DFT results

According to HSE06 hybrid DFT, Zr$_2$TaC$_3$ (space group P$\bar{3}$m1) has a density of states within about 0.2 eV of the Fermi level of 0.194 states/eV per atom.
At the DFT (PBEsol) level, IrPd$_3$In$_4$ (space group P4/mmm) shows a density of states within about 0.2 eV of the Fermi level of 0.311 states/eV per atom.
At the HSE06 hybrid DFT level, VPd$_2$ (space group Immm) shows a density of states within about 0.2 eV of the Fermi level of 0.633 states/eV per atom and a mean Fermi velocity of 5.335 10⁵ m/s.
According to r2SCAN meta-GGA, W2Rh3Zn (space group P4/mmm) has a density of states within about 0.2 eV of the Fermi level of 0.489 states/eV per atom, a Drude plasma energy (mean over directions) of 6.293 eV, a Drude plasma energy (in the basal plane) of 6.655 eV, a Drude plasma energy (along c) of 5.496 eV, a resistivity times mean free path, ρλ (mean over directions) of 8.411 10⁻¹⁶ Ω m² and a resistivity times mean free path, ρλ (in the basal plane) of 7.609 10⁻¹⁶ Ω m².
At the LDA (VWN) level, CoGaSn (space group F-43m) shows a density of states within about 0.2 eV of the Fermi level of 0.676 states/eV per atom and a mean Fermi velocity of 5.997 10⁵ m/s.
According to HSE12s, CoW (space group Pm$\bar{3}$m) (with the lattice vectors of CoFe) has a density of states within about 0.2 eV of the Fermi level of 0.454 states/eV per atom, a spin polarisation near the Fermi level of 11.91 % and a largest spin moment on one atom of 2.021 μB.
At the WC level, YPd5Te (space group P4/mmm) shows a density of states within about 0.2 eV of the Fermi level of 0.411 states/eV per atom.
At the r2SCAN meta-GGA level, VMo$_2$N$_3$ (space group R32) shows a density of states within about 0.2 eV of the Fermi level of 0.512 states/eV per atom, a Drude plasma energy (mean over directions) of 6.037 eV, a Drude plasma energy (in the basal plane) of 5.773 eV, a Drude plasma energy (along c) of 6.534 eV, a resistivity times mean free path, ρλ (mean over directions) of 6.915 10⁻¹⁶ Ω m² and a resistivity times mean free path, ρλ (in the basal plane) of 7.497 10⁻¹⁶ Ω m².
According to HSE06 hybrid DFT, Mo$_2$BGe (space group P6$_3$/mmc) has a density of states within about 0.2 eV of the Fermi level of 0.348 states/eV per atom.
According to optB88-vdW, La$_2$RhC (space group Immm) has a density of states within about 0.2 eV of the Fermi level of 0.887 states/eV per atom and a mean Fermi velocity of 3.015 10⁵ m/s.
According to r2SCAN+SOC, Sn$_2$CGe (space group P6$_3$mc) (-3.6% (10$\bar{1}$0) biaxial strain, out-of-plane dimension fixed) has a density of states within about 0.2 eV of the Fermi level of 0.140 states/eV per atom, an energy relative to the unstrained cell of 37.34 meV/atom and a mean in-plane stress, positive in tension of -8.252 GPa.
According to LAK, L12 Mn3Ge (space group Pm-3m) (-1.2% uniaxial strain along [001]) has a density of states within about 0.2 eV of the Fermi level of 0.985 states/eV per atom, a mean Fermi velocity of 3.680 10⁵ m/s, a spin polarisation near the Fermi level of -62.85 % and a largest spin moment on one atom of 3.917 μB. When unstrained Mn3Ge (Pm-3m) is measured, the ordered moment is 0.87 μB (powder, for Mn, saturation magnetisation per Mn).
At the HSE03 level, Hf$_2$PdCu$_2$ (space group I4/mmm) shows a density of states within about 0.2 eV of the Fermi level of 0.774 states/eV per atom.
At the r2SCAN+SOC level, tau-MnAl (space group P4/mmm) shows a density of states within about 0.2 eV of the Fermi level of 0.511 states/eV per atom, a largest spin moment on one atom of 2.843 μB and a largest orbital moment on one atom, in size of 0.013 μB. When MnAl (τ, P4/mmm) is measured, the ordered moment is 1.94 μB (for Mn).
At the WC level, Nb$_2$FeMn (space group Fm$\bar{3}$m) shows a density of states within about 0.2 eV of the Fermi level of 0.834 states/eV per atom, a mean Fermi velocity of 3.043 10⁵ m/s, a spin polarisation near the Fermi level of 53.15 % and a largest spin moment on one atom of 1.131 μB.
At the r2SCAN+SOC level, ordered Hf$_{0.5}$Zr$_{0.5}$MoSi (space group Cm) shows a density of states within about 0.2 eV of the Fermi level of 0.534 states/eV per atom.
According to DFT (PBEsol), Hf2SbS (space group R3m) has a density of states within about 0.2 eV of the Fermi level of 0.587 states/eV per atom, a mean Fermi velocity of 5.040 10⁵ m/s, a shear modulus (Hill average) of 61.80 GPa, a Young's modulus (Hill average) of 160.1 GPa, an elastic constant C11 of 188.4 GPa and an elastic constant C12 of 75.62 GPa.
At the DFT-LDA level, Ga3AlN3Sb (space group Cm) shows a density of states within about 0.2 eV of the Fermi level of 0.048 states/eV per atom.
According to optB88-vdW, TaSe$_2$ (space group R$\bar{3}$m) ((0001) in-plane biaxial strain of +3%) has a density of states within about 0.2 eV of the Fermi level of 0.680 states/eV per atom, a mean Fermi velocity of 4.102 10⁵ m/s, an energy relative to the unstrained cell of 18.56 meV/atom and a mean in-plane stress, positive in tension of 4.003 GPa.
According to r2SCAN meta-GGA, RhCu2Zn3 (space group P4/mmm) has a density of states within about 0.2 eV of the Fermi level of 0.280 states/eV per atom, a Drude plasma energy (mean over directions) of 6.840 eV, a Drude plasma energy (in the basal plane) of 6.821 eV, a Drude plasma energy (along c) of 6.879 eV, a resistivity times mean free path, ρλ (mean over directions) of 9.949 10⁻¹⁶ Ω m² and a resistivity times mean free path, ρλ (in the basal plane) of 9.802 10⁻¹⁶ Ω m².
According to SOGGA, EuAgSeF (space group P4/nmm) (+3% uniaxial deformation along [110]) has a density of states within about 0.2 eV of the Fermi level of 2.570 states/eV per atom, a spin polarisation near the Fermi level of 98.64 %, a largest spin moment on one atom of 6.590 μB, an energy relative to the unstrained cell of 3.823 meV/atom and a uniaxial stress, positive in tension of 2.188 GPa.
At the DFT (PBEsol) level, NiCoO$_2$ (space group R$\bar{3}$m) ((0001) in-plane biaxial strain of +2.4%) shows a density of states within about 0.2 eV of the Fermi level of 0.488 states/eV per atom, a mean Fermi velocity of 2.191 10⁵ m/s, an energy relative to the unstrained cell of 10.21 meV/atom and a mean in-plane stress, positive in tension of 7.087 GPa.
At the r2SCAN meta-GGA level, CaLaAgCu (space group F$\bar{4}$3m) shows a density of states within about 0.2 eV of the Fermi level of 0.726 states/eV per atom, a mean Fermi velocity of 4.460 10⁵ m/s, a shear modulus (Hill average) of 21.55 GPa, a Young's modulus (Hill average) of 56.80 GPa, an elastic constant C11 of 78.20 GPa and an elastic constant C12 of 38.85 GPa.
According to r2SCAN meta-GGA, MoV5 (space group Cmmm) has a density of states within about 0.2 eV of the Fermi level of 1.359 states/eV per atom, a Drude plasma energy (mean over directions) of 6.301 eV and a resistivity times mean free path, ρλ (mean over directions) of 5.380 10⁻¹⁶ Ω m².
According to DFT (PBEsol), TiNb$_2$RuN$_2$ (space group Imm2) has a density of states within about 0.2 eV of the Fermi level of 0.470 states/eV per atom, a shear modulus (Hill average) of 116.9 GPa, a Young's modulus (Hill average) of 302.6 GPa, a Drude plasma energy (mean over directions) of 2.443 eV, a resistivity times mean free path, ρλ (mean over directions) of 22.75 10⁻¹⁶ Ω m² and a Poisson's ratio (Hill average) of 0.294.
According to DFT-LDA, Co$_3$NiMn$_4$ (space group Im$\bar{3}$m) has a density of states within about 0.2 eV of the Fermi level of 1.218 states/eV per atom, a spin polarisation near the Fermi level of 37.68 % and a largest spin moment on one atom of 2.678 μB.
According to HSE06 hybrid DFT, HfPtPdCu (space group I$\bar{4}$m2) (+2.4% (001) biaxial strain, out-of-plane dimension fixed) has a density of states within about 0.2 eV of the Fermi level of 0.326 states/eV per atom, a mean Fermi velocity of 6.414 10⁵ m/s, an energy relative to the unstrained cell of 20.46 meV/atom and a mean in-plane stress, positive in tension of 8.329 GPa.
According to r2SCAN meta-GGA, CaLaSe$_2$ (space group R$\bar{3}$m) has a density of states within about 0.2 eV of the Fermi level of 0.426 states/eV per atom, a mean Fermi velocity of 5.352 10⁵ m/s, a Drude plasma energy (mean over directions) of 3.787 eV, a Drude plasma energy (in the basal plane) of 4.021 eV, a Drude plasma energy (along c) of 3.269 eV and a resistivity times mean free path, ρλ (mean over directions) of 20.76 10⁻¹⁶ Ω m².
At the optB86b-vdW level, Ta4W3Al (space group Pmmm) shows a density of states within about 0.2 eV of the Fermi level of 0.536 states/eV per atom.
At the DFT (PBEsol) level, InB$_3$PSb$_3$ (space group Pmm2) shows a density of states within about 0.2 eV of the Fermi level of 0.277 states/eV per atom.
At the HSE06 hybrid DFT level, Ti2GaN (space group R-3m) (+1.5% shear strain between [1-100] and [0001]) shows a density of states within about 0.2 eV of the Fermi level of 0.290 states/eV per atom, a mean Fermi velocity of 4.327 10⁵ m/s, an energy relative to the unstrained cell of 0.927 meV/atom and a shear stress of 1.548 GPa.
According to r2SCAN meta-GGA, ZrPtPdZn (space group Imm2) has a density of states within about 0.2 eV of the Fermi level of 0.547 states/eV per atom and a mean Fermi velocity of 5.209 10⁵ m/s.